DFT results

According to DFT (LDA), PbGePBr [Pmn2₁] (biaxially strained by -1% in the (010) plane) has a strain-induced change in total energy of 1.369 meV atom⁻¹ and an average in-plane stress (tensile positive) of -0.934 GPa. According to DFT (PBEsol), Ag₂MgZnH₆ [Fm-3m] has a volume of 9.8 Å³ per atom. At the DFT (PBE) level, TiNiGe2 [Pmn21] (-2.25% uniaxial strain along [100], other dimensions held) shows an average DOS within approximately ±0.2 eV of the Fermi level of 0.471 states/eV per atom, a strain-induced change in total energy of 5.442 meV atom⁻¹ and a uniaxial stress (tension positive) of -5.283 GPa. At the vdW-DF-C09 level, SnPbO₂ [Cmc2₁] (biaxially strained by +1.5% in the (001) plane) shows an electron effective mass of 0.23 mₑ. According to B3PW91, Al3SbAs2 [P3m1] (on the lattice of Ga3SbAs2) has a calculated minimum direct energy gap of 1.955 eV. At the DFT (PBEsol) level, Pt₂Si (diplatinum silicide) [I4/mmm] (+1.2% [100] uniaxial strain) shows a volume of 15.3 Å³ per atom. When unstrained Pt2Si (I4/mmm) is measured, the volume is 15.49 Å³/atom (diffraction). According to DFT (PBE), Co3Pt2Cu3 [P4mm] (-3% biaxial strain in the (001) plane) has an average DOS within approximately ±0.2 eV of the Fermi level of 0.857 states/eV per atom, a spin polarization near the Fermi level of -51.13 % and a largest on-site spin moment of 1.730 μB. According to DFT (PBEsol), ordered Ta₀.₆Nb₀.₄C [R-3m] (+1% [11-20] uniaxial strain) has an average transverse strain of -0.236 %. At the HSE06@PBE level, Ge5SiN8 [R-3m] shows a calculated VBM–CBM gap of 3.40 eV. According to PBE+D3(BJ), ordered Sb₂Se₁.₅Te₁.₅ [P-1] (remark: doubtful: it relaxed to a cell whose proportions differ from the given one's by over 8%) has a modulus of rigidity (Hill average) of 24.45 GPa, an E_Hill of 60.71 GPa, a VRH Poisson's ratio of 0.241, a longitudinal sound velocity vl (polycrystalline) of 3.361 km/s, a polycrystalline shear wave velocity of 1.962 km/s and an elastic Debye temperature θD of 211.0 K. At the DFT (PBEsol) level, ZrSi2-type hafnium digermanide ([010], [001] shear strain component = +1.5%) shows a mean nearest-neighbour (NN) spacing of 2.660 Å, a minimum first-shell distance around Ge of 2.581 Å and a distance from germanium to the furthest atom in its first coordination sphere of 2.869 Å. At the HSE06@PBE level, Sr₂NbGaO₆ [Fm-3m] shows a calculated VBM–CBM gap of 5.27 eV. Measurements on Sr2NbGaO6 (I4/m) find a band gap of 3.8 eV (powder, diffuse reflectance). At the PET-OMat-S (machine-learned potential) level, Co₃NiGeSi₃ [R3] (biaxially strained by -2% in the (0001) plane) shows a volume of 11.1 Å³ per atom. At the DFT (LDA) level, PbGeO₂ [Cmc2₁] (remark: doubtful: it includes the strain energy of another functional's geometry) shows an E_f of -1.24 eV per atom. According to PET-OMAD-S (machine-learned potential), Sr3ZrTi2O9 [P-3m1] (-0.75% biaxial strain in the (11-20) plane) has a strain-induced change in total energy of 1.432 meV atom⁻¹ and an average in-plane stress (tensile positive) of -2.485 GPa. At the DFT (r2SCAN) level, KCo₂O₃ [R-3m] shows a largest on-site spin moment of 1.310 μB.